Computed values

When barium zincate in No. 152 is calculated with r2SCAN, at 300 K with vibrations, the V(300 K) from r2SCAN with phonon contributions is 16.99 Å^3/atom. In experiments on it, the volume is 17.00 Å³/atom (diffraction).